Simulation summary

Compound, Space group, Case, measured, Method, Remark, Result
TiSnO₄, No. 8, -, -, r2SCAN, without LO-TO splitting, maximum zone-center phonon frequency (no LO-TO splitting) 796 1/cm
K(NH3)2NH2, C2221, electrons, -, r²SCAN with spin–orbit coupling, -, "S (600 K, doping 1e+18 cm⁻³) -488 uV/K; S (600 K, doping 1e+19 cm⁻³) -293 uV/K; S (600 K, doping 1e+20 cm⁻³) -120 uV/K"
Bi2O3, P-421c, -, -, r2SCAN, -, vibrational free energy at 50 K 46 meV per atom; vibrational free energy at 100 K 42 meV per atom; vibrational free energy at 200 K 25 meV per atom; vibrational free energy at 298 K -2 meV per atom; vibrational free energy at 600 K -123 meV per atom; vibrational free energy at 1000 K -341 meV per atom
SrGe₄O₉, No. 150, -, -, r2SCAN, -, pressure coefficient dω/dp of the highest optical phonon 3.3 cm-1/GPa; mode Grüneisen parameter γ of the highest optical phonon 0.36; lowest mode Grüneisen constant from 50 cm-1 upwards -0.8; bulk modulus B 99 GPa
Ca₂N₂F, No. 15, at 600 K, -, r2SCAN, "metallic, and in good metals electrons carry most of the heat; the lattice part leaves out scattering by electrons, so may be too high", lattice component of thermal conductivity (κl) 3.7 W/mK; κ_lat without phonon-isotope scattering 3.7 W/mK; lattice thermal conductivity including grain-boundary scattering (100 nm grains) 3.1 W/mK; lattice thermal diffusivity 1.4 mm²/s; isochoric volumetric heat capacity 2.62 MJ/(m³ K); mode-heat-capacity-weighted average anharmonic linewidth as a percentage of frequency 3.8
AuAlSe2, Ibam, -, -, r²SCAN+rVV10, -, energy above the ground-state hull 1 meV per atom; cohesive energy 3.88 eV/atom; mass density 6.60 g/cm^3; E_form (SOC) -0.629 eV/atom
MgIn2O4, P4122, -, -, r2SCAN, -, rms atomic displacement of magnesium per Cartesian direction at 298 K 0.074 Å; rms atomic displacement of indium per Cartesian direction at 298 K 0.068 Å; rms atomic displacement of oxygen per Cartesian direction at 298 K 0.076 Å
chalcopyrite In₀.₅Al₀.₅As, No. 122, -, -, r2SCAN, signs depend on the cell's orientation, NLO coefficient d14 63.4 pm/V
TlCuAsO₄, No. 15, at 300 K, -, r2SCAN, -, wavenumber below which modes carry 50% of the heat in a polycrystal with 100 nm grains 67 1/cm; wavenumber below which modes carry 90% of the heat in a polycrystal with 100 nm grains 333 1/cm
CaTaNbO₆, No. 163, holes in the valence band, -, r²SCAN with spin–orbit coupling, -, "S (600 K, doping 1e+18 cm⁻³) 825 uV/K; S (600 K, doping 1e+19 cm⁻³) 626 uV/K; S (600 K, doping 1e+20 cm⁻³) 428 uV/K; S (600 K, doping 1e+21 cm⁻³) 232 uV/K"
Ba₃WO₆ (tribarium tungstate), No. 12, -, -, r2SCAN, -, Δa/a0 in percent at a ΔV/V0 of 1% 0.33; percentage b-axis strain at 1% volumetric strain 0.40; percentage change in lattice constant c for a volume change of 1% 0.21
Ag2PdRuF8, P-1, -, -, r2SCAN, -, highest phonon frequency ω_max 622 1/cm; maximum ωLO(Γ) 618 1/cm; centroid of the phonon DOS 244 1/cm; Debye characteristic temperature from the first moment of the phonon spectrum 468 K; largest frequency gap in the phonon band structure 12 1/cm; zero-point energy (ZPE) 45.4 meV per atom
Cu₄TiTe₄, No. 121, -, -, r2SCAN, signs depend on the cell's orientation, r63 Pockels coefficient 3.76 pm/V; r41 Pockels coefficient 3.34 pm/V
Rb₃CrCl₆, No. 167, at 300 K, -, r²SCAN+U+rVV10, -, third- to second-order force ratio F3/F2 in percent at classical thermal displacements 23; % of heat-carrying phonon scattering from 4ph processes 12; percentage of lattice thermal conductivity from wave-like tunnelling 22
Pt2Al3, P-3m1, "Pt 4f core level, reference: platinum, in space group 225", -, r2SCAN, -, binding energy relative to the Fermi level 72.71 eV; ΔBE 1.64 eV; initial-state shift 0.76 eV; final-state contribution to the CLS 0.88 eV
Na₄NpO₅, No. 87, -, "formation enthalpy = -2300 kJ/mol, or -2.4 eV/atom (298.15 K, solution calorimetry)", r2SCAN, -, energy above the ground-state hull 0.0 meV per atom; cohesive energy 4.72 eV/atom; mass density 5.28 g/cm^3; E_form (SOC) -2.463 eV/atom
ordered Mg₀.₂₅Zn₀.₇₅S, No. 6, holes in the valence band, -, r²SCAN with spin–orbit coupling, -, maximum power factor divided by relaxation time at room temperature with a Seebeck coefficient magnitude of at least 100 μV/K 12 ×10¹⁰ W/(m K² s)
CdZnS2, Pna21, holes, -, r²SCAN with spin–orbit coupling, -, maximum power factor divided by relaxation time at room temperature with a Seebeck coefficient magnitude of at least 100 μV/K 11 ×10¹⁰ W/(m K² s)
hexagonal perovskite barium nickelate, -, O(1s) photoemission peak, -, HSE06, -, core-electron binding energy (CEBE) measured from the VB top 526.24 eV
GdRe₄Si₂, No. 58, -, -, r2SCAN, -, highest phonon frequency ω_max 434 1/cm; centroid of the phonon DOS 210 1/cm; Debye characteristic temperature from the first moment of the phonon spectrum 403 K; largest frequency gap in the phonon band structure 80 1/cm; zero-point energy (ZPE) 39.1 meV per atom; specific heat cv at 298 K 0.164 J g⁻¹ K⁻¹
CrSbSe, No. 198, -, -, r2SCAN, -, mean phonon frequency ⟨ω⟩ for Cr atoms 210 1/cm; mean phonon frequency ⟨ω⟩ for Sb atoms 125 1/cm; mean phonon frequency ⟨ω⟩ for Se atoms 154 1/cm
LaTeF, No. 194, -, -, r2SCAN, -, "u_rms,∥c(La, 298 K) 0.090 Å; rms thermal displacement of La atoms normal to the c axis at 298 K 0.079 Å; u_rms,∥c(Te, 298 K) 0.083 Å; rms thermal displacement of Te atoms normal to the c axis at 298 K 0.094 Å; u_rms,∥c(F, 298 K) 0.108 Å; rms thermal displacement of F atoms normal to the c axis at 298 K 0.097 Å"
CuH₁₀C₁₀P₂O₂I, No. 5, electrons as charge carriers, -, r²SCAN with spin–orbit coupling, -, "S (300 K, doping 1e+18 cm⁻³) -668 uV/K; S (300 K, doping 1e+19 cm⁻³) -469 uV/K; S (300 K, doping 1e+20 cm⁻³) -271 uV/K; S (300 K, doping 1e+21 cm⁻³) -83 uV/K"
LuNbO₄ (lutetium niobate), No. 12, electrons as charge carriers, -, r²SCAN with spin–orbit coupling, -, maximum power factor divided by relaxation time at room temperature 5.7 ×10¹⁰ W/(m K² s); maximum power factor divided by relaxation time at 600 K 14 ×10¹⁰ W/(m K² s); maximum power factor divided by relaxation time at 900 K 19 ×10¹⁰ W/(m K² s)
Na₂Si₂O₅ (sodium disilicate), No. 14, electrons as charge carriers, -, HSE06 with spin–orbit coupling, -, maximum power factor divided by relaxation time at room temperature 2.9 ×10¹⁰ W/(m K² s); maximum power factor divided by relaxation time at 600 K 8.6 ×10¹⁰ W/(m K² s); maximum power factor divided by relaxation time at 900 K 15 ×10¹⁰ W/(m K² s)
Hf₂Zn, No. 139, -, -, r2SCAN, -, highest phonon frequency ω_max 181 1/cm; centroid of the phonon DOS 122 1/cm; Debye characteristic temperature from the first moment of the phonon spectrum 233 K; largest frequency gap in the phonon band structure 0 1/cm; zero-point energy (ZPE) 22.6 meV per atom; specific heat cv at 298 K 0.172 J g⁻¹ K⁻¹
adamite-type cobalt hydroxyphosphate, -, -, -, r²SCAN+U and HSE06, -, static dielectric constant ε0 6.4
Ge(TeO₃)₂, No. 14, -, -, HSE06, -, electronic part of the relative permittivity (εel) 3.51; optical index n 1.87; Δn 0.095; optical reflectivity at photon energies below Eg 0.092; electronic polarizability volume 15.0 Å³ per formula unit
SnSbBS₄, No. 4, -, -, HSE06, -, electronic part of the relative permittivity (εel) 6.87; optical index n 2.62; Δn 0.519; optical reflectivity at photon energies below Eg 0.200; electronic polarizability volume 25.9 Å³ per formula unit
CaAgSb, No. 186, -, -, r²SCAN+rVV10 and r²SCAN, -, effective e33 along the optimum direction 0.73 C/m²; largest longitudinal piezoelectric charge coefficient 11.4 pC/N; maximum shear piezoelectric coefficient d 11.9 pC/N; absolute hydrostatic piezoelectric constant dh 5.0 pC/N; largest longitudinal piezoelectric voltage constant 53.5 mV m/N; maximum piezoelectric coupling k² for the thickness mode 3.1 %
PbZrO₃ (lead zirconate), No. 32, -, -, r2SCAN, -, shortest Zr–O bond length 2.03 Å; shortest Pb–O bond length 2.33 Å
InSbSe4, P2/m, electrons, -, HSE06 with spin–orbit coupling, -, "S (300 K, doping 1e+18 cm⁻³) -99 uV/K; S (300 K, doping 1e+19 cm⁻³) -212 uV/K; S (300 K, doping 1e+20 cm⁻³) -83 uV/K"